SnCdS2 (P4mm), at 0.5 GPa by rev-vdW-DF2 -> volume change -2.166 %
FeSi-type CoSi, +1.5% shear strain between [001] and [110] by MACE-MPA-0+D3(BJ) (machine-learned potential) -> lowest optical-branch frequency at the BZ center (negative for an imaginary mode) 197.3 1/cm
Li2TaNbS6 (#146), -2% biaxial strain in the (0001) plane by HSE06@PBE -> calculated bandgap 1.68 eV
NiCoB2 (Pmn21) by DFT-LDA (remark: doubtful: it includes the strain energy of another functional's geometry) -> ΔH_f -0.45 eV/atom
Ba2CeTiO6 (#123) by DFT (PBEsol) -> ΔH_f -3.17 eV/atom
βII-Li3VO4, -1.6% uniaxial strain along [010] by DFT (PBE) (remark: without LO-TO splitting) -> highest Γ-point phonon frequency 825 1/cm [experiment: unstrained Li3VO4 (Pmn21): highest zone-centre phonon 884 cm⁻¹ (powder, infrared absorption)]
PbSn4S5 (#139), on the lattice of PbSn4Se5 by r2SCAN meta-GGA -> ⟨d_NN⟩ 2.747 angstrom, mean distance between the sulfur site and the 6 closest atoms 3.026 angstrom
SnGeSi2O8 (P2/m), +1% uniaxial strain along [010] by HSE06@PBE -> calculated direct gap E_g,dir 3.940 eV
CaSrSn2O6 (#123), at 3 GPa by AM05 -> electron effective mass 0.19 m0
Hf3GeO8 (#25), at 3 GPa by DFT (PBEsol) -> d_max from Ge to its first coordination shell 1.942 angstrom, volume change -1.633 %
HfIn (#62) by DFT (PBEsol) -> atomic volume 21.9 Å^3/atom
In4Al2N4AsP (#8) by PET-MAD-S 1.6+D3(BJ) (machine-learned potential) -> atomic volume 17.0 Å^3/atom